- Mg3O2Se in Imm2: r2SCAN+rVV10 theoretical band gap 3.0 eV
- NiGaO3 in P2_1/c: r2SCAN+U density 6.33 g/cm³, energy above competing phases 160 meV/atom
- Ba2SmMgN3 in Pnma: r²SCAN volume 19 Å³/atom
- TiCrMnC in P4/nmm, j: 0.9, double counting: fixed, bands: r2scan, kelvin: 600: r2SCAN+DMFT at 600 K with J = 0.9 eV and a fixed double counting, paramagnetic paramagnet's gap by DMFT 0.0 eV, paramagnet's largest lasting local moment along one axis by DMFT 1.67 μB, largest instantaneous local moment along one axis by DMFT 2.66 μB
- Bi3ScIr4O14 in R-3m: r²SCAN bulk modulus 207 GPa
- Ge3Si in R-3: r²SCAN net magnetic moment 0.0 μB/atom
- MgNiGe3As4 in P-1: r2SCAN+rVV10 volume 21 Å³/atom
- ZrSi2N4 in P-3m1: r²SCAN net magnetic moment 0.0 μB/atom
- Ga2RuOS2 in Pc: r2SCAN+rVV10 formation energy -1.0 eV/atom
- Ta2CN (001) surface in I4_1/amd: r²SCAN work function 3.4 eV
- α-HgCrO4: HSE06 theoretical band gap 3.0 eV
- Mo(N3)2N (201) surface in P4mm: GGA-PBEsol surface energy 0.3 J/m2
- MgAl2SnO6 in P1: r²SCAN volume 10 Å³/atom
- high-temperature V3O5 in C2/c: r2SCAN+U volume 10 Å³/atom; vs experiment: volume 10.17 Å³/atom (diffraction)
- Mg3Ru2In5 in Cmcm: r²SCAN density 6.45 g/cm³, energy above competing phases 1 meV/atom, cohesive energy 3.16 eV/atom, states at Fermi level 0.33 per eV per atom
- ZnAl2Te4 in I-4: r2SCAN+rVV10 volume 30 Å³/atom
- CaBe3O4 in Ama2: HSE06 volume 10 Å³/atom
- CaCO3 in P21/c: r²SCAN volume 10 Å³/atom; vs experiment: CaCO3 (R-3c): volume 12.20 Å³/atom (diffraction)
- La3MnPO3Te in P4/nmm: HSE06 theoretical least direct gap 1.93 eV, density 6.06 g/cm³, energy above competing phases 0 meV/atom
- Mg2SnS4 in I-4: r2SCAN+rVV10 volume 24 Å³/atom
- Li2CuO2 in C2/m: HSE06 (remark: the magnetic order is undecided) net magnetic moment 0.0 μB/atom; vs experiment: Li2CuO2 (Immm): saturation moment per atom 0.198 μB (single crystal, in a saturating field, 1.45 K, pulsed-field magnetization to 60 T)
- Mg2MnAl3 in Ama2: r²SCAN bulk modulus 69 GPa
- MnPd (001) surface in P2_1/c: r²SCAN work function 4.1 eV
- Co4Ni4Pd in I4/mmm: r²SCAN net magnetic moment 1.2 μB/atom